Simulation summary

Formula & Space group & Case & Method & Result & experimental value \\
\hline
Li$_{2}$NiO$_{3}$ & C2/m & (001) surface, no spin & r²SCAN+U & surface energy 1.27 J/m² & - \\
KCuTe & P6$_{3}$/mmc & - & r2SCAN & calculated band gap 1.08 eV & - \\
ScAlGe & Cmcm & - & Meep, on r²SCAN & wire-grid extinction ratio at 365 nm 34.6 dB; wire-grid transmittance at 365 nm 65 % & - \\
SrIrO$_{4}$ & C2/c & - & r²SCAN, with HSE06's ε∞ & static dielectric constant 12.7 & - \\
fcc Pr & Fm-3m & - & r²SCAN+rVV10 & density 6.54 g/cm³; energy above competing phases 11 meV/atom; states at Fermi level 1.40 per eV per atom & density 6.805 g/cm³ (β, fcc, calculated from cell dimensions) \\
quadruple perovskite PrCu₃Mn₄O₁₂ & Im3̄ & - & r²SCAN, with independent particles & film's extinction coefficient k at 193 nm 0.93; film's refractive index n at 193 nm 1.67 & - \\
BaNi2F6 & P-31m & - & r²SCAN+U & volume 15.2 Å³ per atom & - \\
ordered In$_{0.75}$Al$_{1.25}$O$_{3}$ & Ia-3d & - & HSE06 & calculated band gap 4.26 eV & - \\
Sr$_{3}$(BO$_{3}$)P & P6$_{3}$/mmc & - & r2SCAN & bulk modulus 61 GPa & - \\
Zn4TeSe3 & I-42m & temperature: 300 & r2SCAN & lattice thermal conductivity in its best direction at 300 K by the Boltzmann equation in r2SCAN 12.73 W/(m K); mean lattice thermal conductivity with one isotope of each element at 300 K by the Boltzmann equation in r2SCAN 13.18 W/(m K); share of the heat-carrying phonons' scattering that is by four-phonon collisions at 300 K by the Boltzmann equation in r2SCAN 14.4 %; free path beyond which half of the heat is carried at 300 K by the Boltzmann equation in r2SCAN 150.4 nm; lattice thermal conductivity along a at 300 K by the Boltzmann equation in r2SCAN 12.73 W/(m K); lattice thermal conductivity along b at 300 K by the Boltzmann equation in r2SCAN 12.73 W/(m K) & - \\
BiRhS & P213 & - & HSE06+D3 & formation energy -0.68 eV per atom & - \\
zircon-type TiSiO$_{4}$ & - & temperature: 300, mass of: Ti, mass: 178.5 & Boltzmann equation in r²SCAN, with Ti's mass set to 178.5 & mean lattice thermal conductivity at 300 K by the Boltzmann equation in r2SCAN, with one element's mass changed 7.30 W/(m K); lattice thermal conductivity in its best direction at 300 K by the Boltzmann equation in r2SCAN, with one element's mass changed 7.42 W/(m K); lattice thermal conductivity in its worst direction at 300 K by the Boltzmann equation in r2SCAN, with one element's mass changed 7.07 W/(m K); ratio of the best direction's lattice thermal conductivity to the worst's at 300 K by the Boltzmann equation in r2SCAN, with one element's mass changed 1.05; mean lattice thermal conductivity with one isotope of each element at 300 K by the Boltzmann equation in r2SCAN, with one element's mass changed 7.38 W/(m K); mean width of the phonons, as a share of their frequency, at 300 K by the Boltzmann equation in r2SCAN, with one element's mass changed 2.17 % & - \\
Ba$_{4}$In$_{2}$O & I4$_{1}$/amd & (112) surface & r2SCAN & work function 2.10 eV & - \\
CuZn$_{3}$InS$_{5}$ & C222$_{1}$ & - & DD-r²SCANH with spin-orbit coupling & excess of the least direct gap over the band gap by DD-r2SCANH 0.00 eV & - \\
AgPN$_{2}$ & I-42d & - & HSE06 & volume 11.0 Å³ per atom & - \\
ordered Mg$_{0.2}$Hg$_{0.4}$Cd$_{0.4}$Te & R3m & gap: HSE06, wavelength: 589, thickness: 30 & r²SCAN+rVV10 with independent particles and HSE06's gap & spread of the onset of absorption between polarisations 0.22 eV; absorption coefficient at 589 nm 9.40 per μm; limiting solar efficiency of a film 30 nm thick 8.1 %; electronic permittivity by independent particles 8.65 & - \\
Sc$_{4}$Cr$_{2}$O$_{9}$ & P-3c1 & temperature: 300 & r2SCAN & share of the heat-carrying phonons' scattering that is by four-phonon collisions at 300 K by the Boltzmann equation in r2SCAN 3.1 %; free path beyond which half of the heat is carried at 300 K by the Boltzmann equation in r2SCAN 69.6 nm & - \\
Mn$_{3}$Rh$_{13}$ & Im-3m & (111) surface & r2SCAN & surface energy 2.05 J/m² & - \\
defect chalcopyrite ZnIn$_{2}$Te$_{4}$ & - & - & HSE06 & complexity factor of the holes in HSE06 1.0; hole mass in HSE06, in the lightest direction 0.51 mₑ; hole mass in HSE06, in the heaviest direction 0.55 mₑ; least vertical distance from the holes' band to the next, near its edge, in HSE06 0.04 eV; assured complexity factor of the holes in HSE06 1.0; assured density-of-states mass of the holes in HSE06 0.53 mₑ & - \\
Fe$_{3}$Co$_{7}$ & P4/mmm & - & r²SCAN+rVV10 & ratio of the second-greatest to the greatest of the three principal plasma energies 1; share of sunlight that a flat surface absorbs 34 %; transmittance of daylight through a film 10 nm thick 28 %; plasmonic quality −ε1/ε2 at 633 nm 0.10; reflectance at 633 nm 51 %; contrast of the reflectance between polarisations at 633 nm 0 points & - \\
BaSi2-type SrGe$_{2}$ & - & - & r2SCAN & lattice thermal conductivity along a at 300 K by the Boltzmann equation in r2SCAN 0.99 W/(m K); lattice thermal conductivity along b at 300 K by the Boltzmann equation in r2SCAN 1.24 W/(m K); lattice thermal conductivity along c at 300 K by the Boltzmann equation in r2SCAN 1.14 W/(m K); free path beyond which half of the heat is carried at 300 K by the Boltzmann equation in r2SCAN 22.4 nm; mean lattice thermal conductivity with one isotope of each element at 300 K by the Boltzmann equation in r2SCAN 1.13 W/(m K); share of the heat-carrying phonons' scattering that is by four-phonon collisions at 300 K by the Boltzmann equation in r2SCAN 8.0 % & - \\
stannite Cu$_{2}$ZnSiS$_{4}$ & I-42m & - & HSE06 & calculated band gap 2.55 eV & Cu2ZnSiS4 (wurtz-stannite, Pmn21): band gap 2.97 eV (300 K, indirect) \\
ordered Mg$_{0.25}$Zn$_{0.75}$Te & I-42m & compare: mixture & PBEsol & volume in PBEsol 29.21 Å³ per atom; formation energy in PBEsol -0.496 eV per atom & - \\
LaMgGa & P-62m & - & r²SCAN+rVV10 & volume 25.3 Å³ per atom & volume 25.56 Å³/atom (diffraction) \\
Cs$_{2}$Mg$_{5}$Ga$_{3}$ & I4/mmm & - & r2SCAN & calculated band gap 0.00 eV & - \\
RbAs & P2$_{1}$2$_{1}$2$_{1}$ & - & Boltzmann equation in r²SCAN & share of the lattice thermal conductivity that is tunnelling between modes at 300 K by the Boltzmann equation in r2SCAN 20.79 %; ratio of the best direction's lattice thermal conductivity to the worst's at 300 K by the Boltzmann equation in r2SCAN 1.95; lattice thermal conductivity in its worst direction at 300 K by the Boltzmann equation in r2SCAN 0.39 W/(m K); mean width of the phonons, as a share of their frequency, at 300 K by the Boltzmann equation in r2SCAN 3.77 %; mean lattice thermal conductivity at 300 K by the Boltzmann equation in r2SCAN 0.52 W/(m K) & - \\
ordered BaHf$_{0.5}$Ti$_{0.5}$O$_{3}$ & Fm-3m & - & HSE06 & volume 13.5 Å³ per atom & - \\
Mn & Im-3m & - & r²SCAN, with independent particles & film's extinction coefficient k at 248 nm 2.95; film's refractive index n at 248 nm 1.92 & - \\
Hf$_{3}$InN & Cmcm & - & r2SCAN & formation energy -0.96 eV per atom & - \\
YAuSb & P6$_{3}$/mmc & - & r2SCAN & net magnetic moment 0.00 μB per atom & - \\
LaAg2Zn3 & P6/mmm & (10-10) surface & r2SCAN & surface energy 1.00 J/m² & - \\
Ti$_{2}$Co & Fd-3m & - & r2SCAN & net magnetic moment 0.00 μB per atom & - \\